DFT results

With r²SCAN, we obtain for AgCu6Pt [P4/mmm] a calculated band gap of 0.00 eV.
Calculations on VNdO3 [P-1] with HSE (remark: 4f levels left out) yield a calculated band gap of 2.79 eV.
With HSE, we obtain for HoVO4 [I41/amd] (remark: 4f levels left out) a calculated band gap of 4.48 eV. In the lab, it shows a band gap of 3.79 eV (optical absorption).
Calculations on BeLiKH4 [P2_1/m] with HSE yield a calculated band gap of 6.19 eV.
With r²SCAN, we obtain for RhCo3Sc2 [P6_3/mmc] a calculated band gap of 0.00 eV.
Calculations on Co2Sn13 [P-1] with HSE yield a calculated band gap of 0.00 eV.
Calculations on ZrAgLi2F8 [I-4] with HSE yield a calculated band gap of 2.67 eV.
With HSE, we obtain for ZrCu4Si2 [P42/mnm] a calculated band gap of 0.00 eV.
With HSE, we obtain for AlMnCa2O5 [Ima2] a calculated band gap of 0.41 eV.
With HSE, we obtain for AuMnRbS2 [Cmme] a calculated band gap of 2.40 eV.
With HSE, we obtain for YZrTaN3 [P21/m] a calculated band gap of 0.00 eV.
With HSE, we obtain for NbFeRbS3 [P2_1/m] a calculated band gap of 0.64 eV.
With HSE, we obtain for Na2K3RbAs2 [P3m1] a calculated band gap of 0.76 eV.
Calculations on La2Mg4NiAu [Amm2] with r²SCAN yield a calculated band gap of 0.00 eV.
Calculations on AuLaSi [P6_3/mmc] with HSE yield a calculated band gap of 0.00 eV.
Calculations on RhCdKF6 [Imma] with r²SCAN yield a calculated band gap of 1.61 eV.
Calculations on BaSr4S5 [Immm] with HSE yield a calculated band gap of 3.33 eV.
With r²SCAN, we obtain for AlZn3Au12 [P4/mmm] a calculated band gap of 0.00 eV.
Calculations on Cs2MgBe2Se4 [C2/m] with HSE yield a calculated band gap of 3.36 eV.
Calculations on PbCH5SBr3 [Pm] with HSE yield a calculated band gap of 2.46 eV.
Calculations on RuCa7N6 [Pbcn] with HSE yield a calculated band gap of 1.18 eV.
With HSE, we obtain for MgCsSbTe3 [Cmc2_1] a calculated band gap of 0.98 eV.
Calculations on Nb5Ta4Ti [P4/mmm] with r²SCAN yield a calculated band gap of 0.00 eV.
With HSE, we obtain for potassium isocyanate [Ima2] a calculated band gap of 6.36 eV.
With HSE, we obtain for AlTl2NaF6 [R-3m] a calculated band gap of 5.96 eV.
With r²SCAN, we obtain for UInMg2S6 [R3] a calculated band gap of 1.10 eV.
Calculations on PtCaSi [Pnma] with HSE yield a calculated band gap of 0.00 eV.
With r²SCAN, we obtain for Sc3Mn3S8 [C2/m] a calculated band gap of 0.47 eV.
With HSE, we obtain for Rb3CuNi2F9 [C2/m] a calculated band gap of 4.33 eV.
With HSE, we obtain for vanadium(III) orthophosphate [Pnma] a calculated band gap of 3.44 eV.
Calculations on ScReGe2 [Pbam] with r²SCAN yield a calculated band gap of 0.00 eV.
Calculations on AgPd6Rh [C2/m] with HSE yield a calculated band gap of 0.00 eV.